DFT results

r²SCAN gives YFeB₂ (space group Pnma) a modulus of rigidity (G) of 113 GPa and a Young's modulus (Y) of 265 GPa. HSE06 predicts that Hg2GeTe4 (space group I-4) has a theoretical band gap of 0.79 eV. In the lab, Hg2GeTe4 (I-4) shows a band gap of 0.4 eV (polycrystal, Goldsmid-Sharp estimate from the measured Seebeck maximum). r2SCAN+U gives FeAlF5 (space group Immm) a modulus of rigidity (G) of 34 GPa and a Young's modulus (Y) of 93 GPa. r2SCAN+rVV10 predicts that Ba₂AuP (space group Cmcm) (remark: without scattering by electrons) has a r2SCAN-BTE κl ∥ a at 300 K of 2.07 W/mK, a r2SCAN lattice thermal conductivity κL in the b direction at 300 K from the phonon Boltzmann equation of 0.60 W/mK, a lattice contribution to the c-axis thermal conductivity at 300 K from Boltzmann transport theory at the r2SCAN level of 2.30 W/mK, a mean κ_lat at 300 K with no phonon–isotope scattering (r2SCAN phonon BTE) of 1.66 W/mK and a maximum directional lattice thermal conductivity at 300 K from the Boltzmann transport equation with r2SCAN of 2.30 W/mK. HSE06 gives TiVO₃ (space group R3̄) (temperature: 600) (remark: without scattering by spins) a largest principal value of the lattice thermal conductivity tensor at 600 K (HSE06, phonon BTE) of 6.89 W/mK, a κL,avg (600 K, isotopically pure, BTE, HSE06) of 6.49 W/mK, an a-axis lattice thermal conductivity at 600 K (BTE, HSE06) of 6.28 W/mK, a κph,b (600 K, HSE06 BTE) of 6.28 W/mK and a lattice part of the thermal conductivity parallel to c at 600 K (Boltzmann transport theory, HSE06 hybrid DFT) of 6.89 W/mK. r²SCAN predicts that Li₂ZrWN₄ (space group Pc) has an optical dielectric constant of 6.43, a wavenumber of the lowest optical phonon at the Γ point of 102 cm^-1, a highest zone-centre phonon wavenumber with the longitudinal-optical (LO) correction of 912 cm^-1 and an average frequency ω_avg of the polar lattice vibrations of 373 cm^-1. BSE on r2SCAN predicts that beta-boric oxide has an O K-edge linear dichroism of 2.22 Mb and an energy of the first O K-edge peak below the conduction band minimum (BSE) of 0.7 eV. r²SCAN gives RhSbSe (space group Pbca) an atomic volume of 20.4 Å^3/atom. r²SCAN gives Re₃CN (space group P3̄m1) a bulk modulus K of 401 GPa. HSE06 gives AlSi₃C₃N (space group R3m) an E_f of -0.55 eV per atom. r2SCAN+rVV10 predicts that the (031) surface plane of Ti₂Ta₂Ga₅Sb₃ (space group P2) has a surface energy of 1.44 J/m². r²SCAN gives Hf₄C₃Cl₂ (space group P3̄m1) a bandwidth of hyperbolic dispersion of 0.33 eV, a C* value in CIELAB colour space of 13, a lightness index L* of 59, a red–green coordinate a* of 0.00, a CIE b* of 13 and a lowest principal plasma energy of 0.43 eV. r²SCAN gives BaAl₄SnTe₈ (space group C2) an E_f of -0.74 eV per atom. r²SCAN predicts that ScMoN₂ (space group P6₃/mmc) has a net magnetic moment μ of 0.00 μB per atom. r²SCAN gives Si13C14P (space group R3) a lowest principal plasma energy of 3.18 eV, a middle principal plasma frequency normalised by the highest of 1, a fraction of incident solar radiation absorbed by a flat surface of 70 %, a T_vis (daylight, 10 nm thick film) of 92 %, a quasi-static Q_LSPR (−ε1/ε2) at 633 nm of 0.00 and a reflectance at 633 nm of 12 %. r2SCAN+U gives WMo(BO₃)₂ (space group R3̄) an atomic volume of 10.2 Å^3/atom. r²SCAN predicts that Cu₃Hg₂Ga₃Sn₄Se₁₆ (space group P4̄) has an E_f of -0.44 eV per atom. r2SCAN+D4 gives the (110) surface plane of HfCu (space group P4/nmm) an electron work function of 4.29 eV. HSE06 gives magnesium sulphide (space group F4̄3m) a theoretical direct gap Eg^dir of 4.53 eV. r2SCAN+rVV10 gives the (111) surface of Sr2HfSe4 (space group Pbam) a surface energy of 0.62 J/m². r2SCAN+rVV10 gives lithium indium telluride (space group Pna2₁) a bulk modulus K of 27 GPa. r²SCAN predicts that magnesium peroxide (space group I4/mcm) has an atomic volume of 8.6 Å^3/atom. r²SCAN predicts that the (013) surface plane of RbBiF₄ (space group Pnma) has a surface energy of 0.37 J/m². r²SCAN predicts that Tm₅Mg₂S₈ (space group I4/mmm) (remark: 4f levels left out) has a theoretical band gap of 0.00 eV. r2SCAN+rVV10 gives Ir₂Si₃S₃ (space group R3̄) a modulus of rigidity (G) of 95 GPa and a Young's modulus (Y) of 235 GPa. r²SCAN predicts that La₂Rh₃CuGe₄ (space group P4̄m2) has a net magnetic moment μ of 0.00 μB per atom. r2SCAN+rVV10 gives the (110) surface plane of orthorhombic tin(II) selenide (space group Pnma) a surface energy of 0.41 J/m². HSE06 gives Ru₂B (space group P4₂/mnm) an E_f of 0.10 eV per atom. r2SCAN with independent particles and HSE06's gap, where absorption reaches 1 per μm predicts that LaTa₃O₆ (space group P6₃22) (gap: HSE06, wavelength: 589, thickness: 500) (remark: by direct transitions alone, 0.51 eV above the indirect gap) has an optical absorption edge taken at α = 1 μm⁻¹ of 2.63 eV. r²SCAN predicts that Rh2B (space group Pbcn) has a mass per unit volume of 10.06 g/cm^3, an energy relative to competing phases of 42 meV/atom, a cohesive energy of 5.96 eV per atom and a Fermi-level density of states of 0.92 per eV per atom. r²SCAN predicts that the (10-10) surface of BaCa2PN (space group P63/mmc) (remark: perhaps lowered by a distortion) has a surface energy of 1.24 J/m². PBEsol+DMFT at 600 K gives Na₂Ni₂Co₃AlO₁₂ (space group P31m) (double counting: following, bands: pbesol, kelvin: 600) a resistivity change with the assumed scattering rate scaled by 0.1 of 40 %, a DMFT-calculated S²/ρ in the PM phase at 600 K of 2.9 μW/(cm K²) and an electronic thermal conductivity κe in the paramagnetic state at 600 K from DMFT of 1.2 W/mK.